Computed values

crystal, space group, case, theory, average volume per atom [A^3/atom], measured
Ag40SnSi7O32, Cm, -, r2SCANh, 14.3, -
V₃GaO, Cmcm, -, r2SCAN meta-GGA, 12.5, -
InAl2P3, Cc, -, r2SCAN+rVV10, 21.9, -
Ba₂₄TaW₆ReO₄₈, Fm-3m, non-spin-polarized, HSE06 hybrid DFT, 17.3, -
Ti₃Cr₂Ge₃, P6₃/mcm, -, DFT (PBEsol), 14.1, -
Sc₂Al₃, Fdd2, -, r2SCAN+rVV10, 19.1, -
HfNb₂Re, Immm, -, r2SCAN meta-GGA, 17.8, -
CBrF3, P21, -, r2SCAN+rVV10, 16.8, "CBrF3 (P21/c): volume = 17.63 Å³/atom (2 K, diffraction)"
GaGeO3, P-31m, -, DFT (PBEsol), 12.5, -
Na₂AsSe₂S, C2/m, -, vdW-DF3-opt2, 25.8, -
Zn4CoFe4Rh3O16, C2/m, -, HSE06 hybrid DFT, 10.6, -
Ag₄CdGe₂S₇, Cc, -, r2SCANh, 22.7, volume = 22.37 Å³/atom (diffraction)
Ba₅Sb₄, Cmce, -, r2SCAN+rVV10, 40.7, -
InZr4N3, P63/mmc, -, DFT (PBEsol), 14.4, -
Ag₈Hg₇MoSb₈Se₁₆, P1, -, r2SCAN+rVV10, 26.5, -
Ti₂SiN, P6₃/mmc, -, r2SCAN meta-GGA, 12.2, -
HfSe2S, P21/m, -, r2SCAN+rVV10, 22.3, -
La3HgO2, Immm, -, r2SCAN meta-GGA, 23.4, -
Ru₂VIn, Fm-3m, -, r2SCAN meta-GGA, 14.8, -
ilmenite-type NiMnO₃, R-3, -, r2SCAN+U, 9.5, -
norsethite BaMg(CO₃)₂, R-3c, -, r2SCAN meta-GGA, 12.2, BaMg(CO3)2 (R32): volume = 12.21 Å³/atom (diffraction)
IrCu3, Pnma, -, r2SCAN meta-GGA, 12.3, -
Ti₄CN₃, Pm-3m, -, r2SCAN meta-GGA, 9.6, -
Sr₂AgCd, Amm2, -, r2SCAN+rVV10, 33.0, -